First-principles data

formula  space group  system  functional  remark  volume [Å³/atom]  experimental value
GaBiN2  P4/mmm  -  WC  -  13.6  -
VSiC2  P3m1  -  PBEsol  -  10.9  -
Sn4C3Ge  P3m1  -0.75% biaxial strain in the (11-20) plane  PW91  -  19.3  -
ordered Ga1.5Al0.5O3  R3  -1% biaxial strain in the (0001) plane  PBE  -  9.6  -
WC-type NbN  -  at 6 GPa  rSCAN  -  10.9  NbN (P-6m2) at ambient pressure: volume = 10.44 Å³/atom (diffraction)
ordered Mg1.5Zn1.5As2  P-42m  -  PET-OMat-S (machine-learned potential)  -  22.6  -
MgZn3O4  P3m1  -  rigid-ion Morse (force field)  -  11.7  -
WO2Cl  P4/mmm  +0.8% biaxial strain in the (001) plane  LDA  -  16.9  -
ordered W0.5Mo0.5  Cmmm  +1.5% biaxial strain in the (010) plane  CHGNet 0.3.0 (machine-learned potential)  -  16.2  -
Ti2WHfSi4  Pm  +2% biaxial strain in the (010) plane  r²SCAN  -  15.3  -
TiO2  C2221  -  PBEsol  -  24.3  TiO2 (P42/mnm): volume = 10.39 Å³/atom (diffraction)
InSb  P4/mmm  -  PET-MAD-S 1.6 (machine-learned potential)  -  28.6  InSb (F-43m): volume = 33.98 Å³/atom (diffraction)
In3Cr2Hf3  P63/mcm  -  PBE  -  20.0  -
W2S3Se  P21/m  -  GFN1-xTB (tight binding)  doubtful: it relaxed to a cell whose proportions differ from the given one's by over 8%  17.5  -
ordered Sc0.75Al0.25N  P-6m2  -  PBEsol  -  12.4  -
Ga4ZnMgO8  F-43m  -2.4% biaxial strain in the (110) plane  GFN1-xTB (tight binding)  -  11.0  -
TaRuSb  F-43m  -  LDA+SOC  -  18.8  -
Cd3S2Se  Cm  -1.5% biaxial strain in the (100) plane  Stillinger-Weber (force field)  -  25.2  -
defect chalcopyrite Ga2CdSe4  I-4  -  PET-MAD-S 1.6 (machine-learned potential)  -  26.1  volume = 25.28 Å³/atom (diffraction)
BiCs3SbCl9  P3m1  -  PET-MAD-S 1.6 (machine-learned potential)  -  34.4  -
VTi3C2N2  R3m  -  GFN1-xTB (tight binding)  -  9.0  -
ScCu2InO4  C2/m  -0.75% uniaxial strain along [001]  PBEsol  -  13.1  -
ZrHfSi2O8  I-4m2  -0.5% biaxial strain in the (110) plane  PBE  -  11.0  -
ZnSn2O3  P4mm  -  rev-vdW-DF2  -  17.6  -